When Ba1 Cl1 Cs1 I2 in Pmmm is calculated with PET-OMAD-S (machine-learned potential), the ΔHf is -1.94 eV per atom.
When cubic CsPbF3 in Pm-3m (+1.5% uniaxial strain along [001], other dimensions held) is calculated with PBEsol, the theoretical energy gap is 2.53 eV.
We ran PBE on cubic perovskite SrCoO3 in Pm-3m (spins alternating (111) planes) and found that its net magnetic moment μ is 0.00 Bohr magnetons per atom. In the lab, SrCoO3 (cubic perovskite, Pm-3m) shows a saturation moment per atom of 0.5 μB.
When O3 Re1 S6 W2 in Cmmm is calculated with PBEsol, the mean atomic volume is 22.3 Å^3/atom.
When Fe1 K1 S1 Se1 in Cc is calculated with PBE (remark: not the ground state), the net magnetic moment μ is 0.67 Bohr magnetons per atom.
When Be1 Ge1 Se1 Te1 in P6̄m2 is calculated with MACE-MPA-0 (machine-learned potential) (remark: doubtful: it includes the strain energy of another functional's geometry), the ΔHf is -0.17 eV per atom.
When Ga1 Ti2 in P6₃/mmc (+1% uniaxial strain along [11-20]) is calculated with LDA, the theoretical energy gap is 0.00 eV.
When ordered Sb₂S₀.₅Te₂.₅ in Pm (+3% uniaxial strain along [001]) is calculated with PBE+D3(BJ), the length of lattice vector a is 7.247 Å, the cell parameter along the b axis is 4.173 Å, the lattice parameter c is 10.48 Å, the mass density is 6.237 g cm⁻³, the ⟨dNN⟩ is 2.913 Å and the shortest Te–X distance (X in the first shell) is 2.973 Å.